DFT results

crystal, symmetry, case, method, remark, result, measured
Ca2Pd3AgAs4, P-4m2, "neutral As-on-Ag antisite defect (AsAg), 40-atom cell", r2SCAN, -, density of states within about 0.4 eV of the Fermi level 0.346 states/eV per atom, -
BaLaTe2, R3m, "neutral La-on-Ba antisite, 28-atom cell", r2SCAN, -, density of states within about 0.4 eV of the Fermi level 0.571 states/eV per atom, -
Sn3Si5C3Ge5, Pm, "neutral C-on-Ge antisite (site 2 of 5), 32-atom cell, from the pure elements", r²SCAN+SOC, doubtful: it includes the strain energy of another functional's geometry, defect formation energy 1.69 eV, -
TbNi2Ge2, I4/mmm, "(100) facet, 4.0 Å film", HSE06, -, density of states within about 0.2 eV of the Fermi level 0.448 states/eV per atom; spin polarisation near the Fermi level -11.40 %; largest spin moment on one atom 6.035 μB, -
Lu2BiO2, -, "slab cut parallel to the (101) plane, about 7 Å thick (on the ordered crystal's own axes)", PBEsol, -, lattice constant a 3.766 Å; lattice constant b 13.64 Å; mean distance to the nearest neighbour 2.322 Å; height between the outermost atoms 5.766 Å, -
CaMgSb2, -, "slab cut parallel to the (100) plane, about 9 Å thick ({100} on the underlying tetragonal axes), with Li for the outermost Mg", LDA, -, work function 3.99 eV, -
ZrAuGe2, P4/mmm, "Au-site Li (LiAu), 1 in 8", PET-OMat-S (machine-learned potential), -, substitution energy -0.10 eV, -
K16Au4TeCl11, I4/mmm, -, PBEsol, -, largest spin moment on one atom 0.645 μB, -
Ti7As2S2, Imm2, "neutral vacancy on the Ti sublattice (VTi) (3-fold site), 33-atom cell", LDA, -, density of states within about 0.4 eV of the Fermi level 0.788 states/eV per atom, -
TiPd6In, P4/mmm, "Mn substituting for Ti, 1 in 4", PBEsol, -, density of states within about 0.4 eV of the Fermi level 0.644 states/eV per atom; spin polarisation near the Fermi level 6.75 %; net spin moment of the cell 4.096 μB; largest spin moment on one atom 3.899 μB, -
Ta2PtAl3, R-3m, "neutral vacancy on the Ta sublattice (VTa), 24-atom cell", PBEsol, -, density of states within about 0.4 eV of the Fermi level 0.509 states/eV per atom, -
Sr2IrIn2, C2/m, -, r2SCAN, -, energy of formation -0.48 eV per atom, -
Rb2HgGeSe4, -, "slab cut parallel to the (001) plane, about 14 Å thick (on the ordered crystal's own axes)", LDA, -, work function 5.46 eV, -
HCrO2, Cc, -, r²SCAN+rVV10, -, largest spin moment on one atom 2.519 μB, -
Sc5MoN6, C2/m, "(010) facet, 9.3 Å film", rev-vdW-DF2, -, density of states within about 0.2 eV of the Fermi level 0.523 states/eV per atom, -
SrPdTe, P-6m2, "neutral vacancy on the Te sublattice (VTe) (site 2 of 2), 36-atom cell", r2SCAN, -, density of states within about 0.4 eV of the Fermi level 0.099 states/eV per atom, -
Mg4Ag3, I4/mmm, "(100) facet, 5.0 Å film", HISS, doubtful, density of states within about 0.2 eV of the Fermi level 0.305 states/eV per atom, -
Ni2ZrGe2, P4/nmm, "Si substituting for Ge (5-fold site), 1 in 16", r2SCAN, -, lattice constant a 3.829 Å; lattice constant c 9.908 Å; mean distance from the doped site to its 5 nearest neighbours 2.263 Å; change in volume per atom -0.432 %, -
SrMg6La5, -, "slab cut parallel to the (001) plane, about 8 Å thick ({110} on the underlying cubic axes), with Nd for the outermost La", PBEsol, -, spin polarisation near the Fermi level 61.18 %; largest spin moment on one atom 3.753 μB, -
InSb, P3m1, "Pd substituting for In, 1 in 18", MACE-MPA-0+D3(BJ) (machine-learned potential), -, substitution energy 0.18 eV, -
Ba2Mg17, R-3m, "neutral Mg vacancy (12-fold site), 38-atom cell", r2SCAN, -, density of states within about 0.4 eV of the Fermi level 0.501 states/eV per atom, -
sodium scandium diphosphate, C2, -, HSE06, -, density 3.090 g/cm³; mean distance to the nearest neighbour 1.641 Å; lattice constant a 6.745 Å; lattice constant b 8.538 Å; lattice constant c 4.607 Å; β of the conventional cell 101.6 °, -
Y2Pt3AlGe4, P-4m2, "Ge-site Pb (PbGe) (site 3 of 3), 1 in 16", HSE06, -, density of states within about 0.4 eV of the Fermi level 0.222 states/eV per atom, -
La2PdCu, Amm2, "(010) surface, 7.9 Å film", vdW-DF-cx, -, calculated band gap 0.00 eV, -
CaLa2Zn, P4mm, "(110) facet, 5.2 Å film", r²SCAN+SOC, -, work function 2.78 eV, -
copper diphosphide, P2_1/c, -, PBEsol, -, volume 15.7 Å³ per atom, volume 16.14 Å³/atom (diffraction)
Ba4Cu8TeSe7, Pm, -, r2SCAN, -, hole mass (harmonic mean over directions) 0.430 m_e, -
SrMgZnGa2, I-4m2, "Ga-site Ge (GeGa), 1 in 10", r²SCAN+SOC, -, density of states within about 0.4 eV of the Fermi level 0.355 states/eV per atom, -
Zn2GeSiP4, I-4, "Si-site Sn (SnSi), 1 in 4", HSE06, doubtful: it includes the strain energy of another functional's geometry, substitution energy 0.75 eV, -
WRu3Si2, P4/mmm, -, r2SCAN, -, density of states within about 0.2 eV of the Fermi level 0.332 states/eV per atom, -
Ba3AlO5, I4/mcm, "Ba-site Rb (RbBa) (10-fold site), 1 in 24", HSE06, -, substitution energy 5.18 eV, -
SrCu2AsSb, P4/nmm, "Sb-site Bi (BiSb), 1 in 8", SevenNet-l3i5 (machine-learned potential), -, substitution energy 0.41 eV, -